DFT results

According to LDA, Ti3S2Se4 (space group P-3m1) has an electronic density of states near the Fermi level (within about 0.2 eV) of 0.318 states/eV per atom.
According to HSE06+BSE, SrSnF6 (space group P312) has an E_B of the lowest-lying direct exciton of 2.935 eV, an E_X (lowest bright state) of 5.524 eV and a n(589 nm) with excitonic effects of 1.493.
Measurements on unstrained S (orthorhombic S8, Fddd) find a highest zone-centre phonon of 470 cm⁻¹ (powder, Raman). At the HSE06+D3 level, trigonal sulphur (space group #154) ([1-100]–[11-20] shear strain: +1.2%) (remark: without LO-TO splitting) shows a highest phonon wavenumber at q = 0 (without LO–TO splitting) of 524 cm-1.
At the HISS level, Ti2CuPdAl2 (space group C2/m) (on the lattice of Zr2CuPdAl2) shows a magnetization M of 0.62 μB per atom.
According to r²SCAN, trigonal platinum ditelluride (space group #164) ([1-100]–[11-20] shear strain: +2.25%) has a lowest optical phonon frequency at Γ (imaginary shown as negative) of 107.5 cm-1.
According to HSE12, C11b AlCr2 (space group #139) (uniaxially strained by -1% along [100]) has a lowest optical phonon frequency at Γ (imaginary shown as negative) of 279.7 cm-1.
At the r²SCAN level, Ga5N3As2 (space group R3m) (-1% biaxial strain in the (10-10) plane) (remark: without LO-TO splitting) shows a highest phonon wavenumber at q = 0 (without LO–TO splitting) of 656 cm-1.
According to r²SCAN, orthorhombic Au5Mn (space group #65) has a ΔE_f of -0.15 eV/atom.